DFT results

Within SevenNet-l3i5 (machine-learned potential), hexagonal Al3CrZr3Si2 (space group P-62m) is found to have an average volume per atom of 17.0 Å3/atom.
tetragonal MgPb3S4 (space group P4/mmm) was studied in PBEsol, where its average volume per atom equals 24.0 Å3/atom.
tetragonal Ga2AuPtLa (space group P4/nmm) was studied in r2SCAN, where its average volume per atom equals 20.2 Å3/atom.
Within PBEsol, V5Rh6Ni (space group Immm) (-3% uniaxial strain along [100]) is found to have an average volume per atom of 12.9 Å3/atom.
FeTeSe (space group P2/m) was studied in PET-OMat-S (machine-learned potential), where its average volume per atom equals 19.0 Å3/atom.
orthorhombic Hg2Cd3Se5 (space group Imm2) was studied in vdW-DF-cx, where its average volume per atom equals 28.5 Å3/atom.
Within r2SCAN, tetragonal ZnIr4Co (space group P4/mmm) is found to have an average volume per atom of 13.6 Å3/atom.
Within MACE-MPA-0 (machine-learned potential), rhombohedral CdPbSTe (space group R3m) (-1.5% biaxial strain in the (0001) plane) is found to have an average volume per atom of 27.6 Å3/atom.
Within r²SCAN+D3(BJ), trigonal Pt2Zr2Se5Te3 (space group P3m1) (+1.2% biaxial strain in the (0001) plane) is found to have an average volume per atom of 25.3 Å3/atom.
Within PBEsol, rhombohedral GaCrB2O6 (space group R-3) (spins parallel) is found to have an average volume per atom of 8.6 Å3/atom.
Within HSE06+D3(BJ), C6N4 (space group P-43m) is found to have an average volume per atom of 6.3 Å3/atom.
Within HSE06, tetragonal TiHfCa2O6 (space group I4/m) (at 6 GPa) is found to have an average volume per atom of 11.6 Å3/atom.
cubic AlRuSr2Se6 (space group Fm-3m) was studied in PBEsol, where its average volume per atom equals 23.9 Å3/atom.
monoclinic TaBiBa2O6 (space group C2/m) (-1.5% biaxial strain in the (010) plane) was studied in PBEsol, where its average volume per atom equals 15.3 Å3/atom.
tetragonal Ag3Ti5 (space group P4/mmm) was studied in r2SCAN, where its average volume per atom equals 17.1 Å3/atom.
orthorhombic PdTiGe (space group Pnma) (-1.5% biaxial strain in the (100) plane) was studied in LDA, where its average volume per atom equals 14.6 Å3/atom. Experiment gives unstrained PdTiGe (P-62m) a volume of 15.52 Å³/atom (293 K, diffraction).
Within r²SCAN+rVV10, trigonal MoW2NbS8 (space group P3m1) (-1.2% uniaxial strain along [1-100]) is found to have an average volume per atom of 18.3 Å3/atom.
Sr2ZrPbO6 (space group Pmma) was studied in PBEsol, where its average volume per atom equals 14.2 Å3/atom.
trigonal Ti5SSe9 (space group P3m1) was studied in r²SCAN+D3(BJ), where its average volume per atom equals 21.5 Å3/atom.
hexagonal CuFeLa2Ge2 (space group P-6m2) was studied in PBEsol, where its average volume per atom equals 21.0 Å3/atom.
Within r²SCAN+D3(BJ), triclinic C18H10F2N2O4 (space group P-1) (at 3 GPa) is found to have an average volume per atom of 8.7 Å3/atom. Experiment gives C18H10F2N2O4 (P-1) at ambient pressure a volume of 10.92 Å³/atom (293 K, diffraction).
tetragonal GaScH4F2 (space group I4/mmm) was studied in r2SCAN, where its average volume per atom equals 13.2 Å3/atom.
monoclinic PdMnSeS3 (space group Cm) (+0.8% uniaxial strain along [010]) was studied in rev-vdW-DF2, where its average volume per atom equals 18.0 Å3/atom.
Within HSE06, orthorhombic In2B2NAs3 (space group Amm2) (at 6 GPa) is found to have an average volume per atom of 16.2 Å3/atom.